At the rVV10 level, AuBr [Cmme] shows a volume of 28.3 Å³ per atom. When AuBr (I41/amd) is measured, the volume is 27.85 Å³/atom (diffraction). At the HSE06 level, CuFe₂IO₆ [R3, No. 146] shows a volume of 11.7 Å³ per atom. According to optB86b-vdW, Sc₂As [P4/nmm, No. 129] has a volume of 19.6 Å³ per atom. At the PET-OMat-S (machine-learned potential) level, cadmium cyanamide (CdCN₂) [R-3m, No. 166] (-1.5% uniaxial strain along [11-20]) shows a volume of 13.6 Å³ per atom. Experiment gives unstrained CdCN2 (R-3m) a volume of 13.10 Å³/atom (diffraction).